Calculated properties

B1 yttrium mononitride (+3.38% shear strain between [001] and [110]) was studied in SevenNet-l3i5 (machine-learned potential), where its energy relative to the unstrained cell equals 5.943 meV/atom and its shear stress equals 3.785 GPa.

Within vdW-DF2, platinum niobium germanide (Pt2NbGe2) in I4/mmm is found to have a volume of 19 Å³ per atom.

tin magnesium sulfide (SnMgS2) in R-3m (at 1.5 GPa) was studied in r2SCAN, where its volume equals 21 Å³ per atom.

Within r2SCAN, RbBrF6 in R-3m is found to have a volume of 17 Å³ per atom.

Within HISS, cubic barium plumbate (remark: doubtful) is found to have a calculated band gap of 0.3 eV.

the Hf-Zr-Mg compound HfZr2Mg3 in I4/mmm was studied in r2SCAN, where its volume equals 21 Å³ per atom.

the Au-Ni-In-Sn compound AuNi2InSn4 in P-3m1 (+1% biaxial strain in the (11-20) plane, other dimensions held) was studied in optB88-vdW, where its density of states within about 0.2 eV of the Fermi level equals 0.436 states/eV per atom.

Within rVV10, strontium tantalum antimonide (SrTaSb2) in R-3m is found to have a calculated band gap of 0.0 eV.

Within r2SCAN+SOC, MAX-phase CGeTi2 is found to have a density of states within about 0.2 eV of the Fermi level of 0.388 states/eV per atom.

Within TPSS, VRh3 in Pm-3m is found to have a volume of 13 Å³ per atom. Experiment gives VRh3 (Pm-3m) a volume of 13.66 Å³/atom (diffraction).

Ti2NbCu6Al3 in P4/mmm (-1.5% biaxial strain in the (001) plane, other dimensions held) was studied in HSE06, where its density of states within about 0.4 eV of the Fermi level equals 0.378 states/eV per atom, its spin polarisation near the Fermi level equals 2.46 %, its largest spin moment on one atom equals 0.847 μB, its energy relative to the unstrained cell equals 5.588 meV/atom and its mean in-plane stress, positive in tension equals -4.605 GPa.

Within PBEsol, calcium nickel platinum oxide (Ca2NiPtO6) in P-3m1 is found to have a volume of 12 Å³ per atom.

Within r2SCAN, cesium calcium magnesium telluride (Cs2CaMg2Te4) in C2/m is found to have a mean distance from the Mg site to its 4 nearest neighbours of 2.819 Å.

BaBiCaO6Sn in F-43m (at 6 GPa) was studied in OFR2, where its density of states within about 0.2 eV of the Fermi level equals 0.102 states/eV per atom.

Within SOGGA, the Ca-Pt-Ga-Pb compound CaPt2GaPb in P4/nmm is found to have a bulk modulus of 101 GPa.

Within PET-OMat-S (machine-learned potential), the Rh-Ni-Mn compound Rh4NiMn5 in P3m1 is found to have an energy of formation of 0.0 eV per atom.

F4HLi5 in R-3m (+4.5% biaxial strain in the (0001) plane, other dimensions held) was studied in PET-MAD-S 1.6+D3(BJ) (machine-learned potential), where its energy relative to the unstrained cell equals 15.68 meV/atom and its mean in-plane stress, positive in tension equals 6.508 GPa.

Within HSE06, Ru3MoN2 in P3m1 is found to have a density of states within about 0.2 eV of the Fermi level of 0.521 states/eV per atom.

Pt4AuNi5 in P4/mmm was studied in LDA (remark: doubtful), where its volume equals 13 Å³ per atom.

Within PBEsol, Sc4SiTe3 in Pm-3m is found to have a volume of 23 Å³ per atom.

Within r2SCAN+rVV10, platinum(IV) selenide in R-3m is found to have a volume of 23 Å³ per atom. Measurements on PtSe2 (P-3m1) find a volume of 20.18 Å³/atom (diffraction).

Within PBEsol+SOC, the Ta-Rh-Co-Zn compound TaRhCoZn in F-43m is found to have a density of states within about 0.2 eV of the Fermi level of 0.754 states/eV per atom, a largest spin moment on one atom of 0.478 μB and a largest orbital moment on one atom, in size of 0.017 μB.

Within MACE-MPA-0 (machine-learned potential), the Y-Zn compound Y2Zn17 in R-3m is found to have a volume of 16 Å³ per atom. Measurements on it find a volume of 16.07 Å³/atom (diffraction).

Within r2SCAN, the Mn-W-Co compound MnW3Co8 in P-4m2 (on the lattice of NbW3Co8) is found to have a net moment of 1.5 μB per atom.